LiMg7 (P-6m2) / LDA / V/N: 21.1 Å3/atom
tungsten / PBE / V/N: 16.1 Å3/atom [lab value: volume 15.85 Å³/atom (diffraction)]
ordered Mg0.25Cd0.75Te (Cc) / PBEsol / V/N: 34.0 Å3/atom
CuSc2S3Se (P-6m2) / LDA / V/N: 20.1 Å3/atom
Ni3NdC (Pm-3m), P = 3 GPa / SevenNet-l3i5 (machine-learned potential) / V/N: 12.6 Å3/atom
rhombohedral BiFeO3 (R3c) / PBEsol / V/N: 12.1 Å3/atom [lab value: volume 12.46 Å³/atom (298 K, diffraction)]
CdAg7 (Cmmm), (010) plane strained biaxially by +1% / PET-OMat-S (machine-learned potential) / V/N: 18.3 Å3/atom
TiZrBa2S6 (P-3m1), (11-20) plane strained biaxially by -2.4% / PET-OMat-S (machine-learned potential) / V/N: 24.1 Å3/atom
zinc-blende GaSb (F-43m), -1.5% biaxial strain in the (111) plane / CHGNet 0.3.0+D3(BJ) (machine-learned potential) / V/N: 28.1 Å3/atom
HgMg6S7 (R-3m) / PBE / V/N: 18.4 Å3/atom
Zr2CaBaO6 (P4/mmm) / PBEsol / V/N: 14.2 Å3/atom
Ta3Ti2HfN6 (Pmm2), uniaxial strain ε = +0.75% along [001] / CHGNet 0.3.0 (machine-learned potential) / V/N: 10.6 Å3/atom
ZnCdSi2O6 (R3), uniaxial strain ε = -1.5% along [1-100] / PET-OMAD-S (machine-learned potential) / V/N: 9.7 Å3/atom
ordered In0.25Ga0.75As (P-4m2) / PBEsol / V/N: 24.0 Å3/atom
zinc selenide, uniaxial strain ε = -2.4% along [110] / PBE / V/N: 23.2 Å3/atom [lab value: unstrained ZnSe (F-43m): volume 22.55 Å³/atom (diffraction)]
silicon carbide (Imm2) / PBE / V/N: 10.8 Å3/atom [lab value: SiC (24-layer polytype, R3m): volume 10.37 Å³/atom (diffraction)]
Mo3VC2 (Pc) / PBEsol / V/N: 11.8 Å3/atom
CsCl-type AgLa / revPBE+D3(BJ) / V/N: 26.4 Å3/atom [lab value: volume 26.58 Å³/atom (diffraction)]
GaLiF4 (P-43m) / PBE / V/N: 13.1 Å3/atom
gallium nitride / PBE+D3 / V/N: 11.7 Å3/atom [lab value: volume 11.52 Å³/atom (diffraction)]
NiCo3Si4 (R3), (11-20) plane strained biaxially by +1% / LDA / V/N: 10.5 Å3/atom
TiSi (Cmmm) / r²SCAN / V/N: 14.4 Å3/atom
MgZnO2 (Pm), +1% biaxial strain in the (010) plane / PBE / V/N: 12.5 Å3/atom
PbGeCSi (R3m) / PBEsol / V/N: 17.8 Å3/atom
HfSiC2 (R3m) / PBE / V/N: 13.4 Å3/atom
V3Nb3As2 (R32), uniaxial strain ε = +1.6% along [11-20] / SevenNet-l3i5 (machine-learned potential) / V/N: 15.5 Å3/atom
TiZrSr2O6 (Amm2) / r²SCAN / V/N: 13.3 Å3/atom
GaZn4AgOs2 (R-3m) / PET-MAD-S 1.6 (machine-learned potential) / V/N: 14.1 Å3/atom
HfTaCN (Pmm2) / MACE-MPA-0 (machine-learned potential) / V/N: 11.8 Å3/atom
orthorhombic tridymite (SiO2) (C2221), +1% biaxial strain in the (001) plane / PBEsol / V/N: 15.7 Å3/atom [lab value: unstrained SiO2 (C2221): volume 15.08 Å³/atom (diffraction)]
ordered Ge0.6Si0.4 (R3m), (0001) plane strained biaxially by -1.6% / GFN1-xTB (tight binding) / V/N: 22.8 Å3/atom
HfGe2WO8 (Cmm2) / MACE-MPA-0 (machine-learned potential) / V/N: 11.1 Å3/atom